Computed values

When CaSrNF [R3m, #160] is calculated with PBEsol, the CBM effective mass is 0.37 m_e.
We ran r2SCAN on Pb2TiRuO6 [I4/m] (+1.6% uniaxial strain along [001]) and found that its average DOS within approximately ±0.2 eV of the Fermi level is 0.243 states/eV per atom, its spin polarisation in the vicinity of the Fermi level is -100 %, its largest single-site spin moment (m_max) is 1.106 μ_B, its energy relative to the unstrained structure is 1.954 meV atom⁻¹ and its uniaxial normal stress (compression negative) is 3.221 GPa.
We ran HSE03 on Hf3Si3N8 [C2, #5] and found that its calculated minimum direct energy gap is 2.718 eV.
We ran PBE on Ti4NbN5 [R-3m, #166] and found that its mean atomic volume is 9.8 Å³/atom.
When HfZr3C4 [C2/m] is calculated with revPBE, the average DOS within approximately ±0.2 eV of the Fermi level is 0.146 states/eV per atom.
We ran r2SCAN on Hf3WGe3Si5 [P2] and found that its mean first-shell distance at the Hf site is 2.909 Å.
When OsRu3Sb8 [C2/m] is calculated with PBEsol, the Voigt–Reuss–Hill shear modulus is 87.05 GPa, the Hill-averaged Young's modulus is 214.6 GPa, the ν_VRH is 0.233, the vL (polycrystal) is 5.093 km/s, the vt (polycrystal) is 3.006 km/s and the Debye temperature from elastic constants is 359.0 K.
When perovskite-type RbNbO3 [Amm2, #38] is calculated with PET-OMat-S (machine-learned potential), the mean atomic volume is 14.7 Å³/atom. Experimentally, it has a volume of 13.63 Å³/atom (300 K, diffraction).
When a 2D form of InGaSe2 (+3.2% uniaxial strain along a shortest lattice vector, other dimensions held) is calculated with PBEsol, the energy relative to the unstrained structure is 5.940 meV atom⁻¹ and the in-plane uniaxial stress (+ tensile, − compressive) is 1.841 N/m.
When SrBaRhO4 [I4mm, #107] (+1.2% biaxial strain in the (001) plane) is calculated with PBE (remark: doubtful), the average DOS within approximately ±0.2 eV of the Fermi level is 0.560 states/eV per atom, the spin polarisation in the vicinity of the Fermi level is -39.24 % and the largest single-site spin moment (m_max) is 0.565 μ_B.
When TaNbC2 [Pmm2, #25] is calculated with PBE, the ρ_calc is 10.63 g/cm^3, the mean nearest-neighbor separation is 2.272 Å, the cell length a is 2.877 Å, the b is 3.056 Å, the unit-cell parameter c is 5.292 Å and the mean C-site bond distance (CN = 6) is 2.276 Å.
We ran PBEsol on KRbCo2O3 [R-3m, #166] (on the lattice of KRbSn2O3) and found that its calculated VBM–CBM gap is 0.00 eV.
When InLiSe [P4/mmm] is calculated with LDA, the average DOS within approximately ±0.2 eV of the Fermi level is 0.343 states/eV per atom and the average band velocity magnitude at EF is 7.224 10⁵ m/s.
We ran HSE03 on Mg2Cd4Se3Te3 [P3m1, #156] (on the lattice of Mg2Zn4Se3Te3) and found that its calculated minimum direct energy gap is 1.239 eV.
When Li2TaNbO6 [C2] (+0.5% uniaxial strain along [010]) is calculated with WC, the CBM effective mass is 1.71 m_e.
When K2CaSiO4 [I-42m, #121] is calculated with PBEsol, the formation enthalpy is -2.39 eV/atom.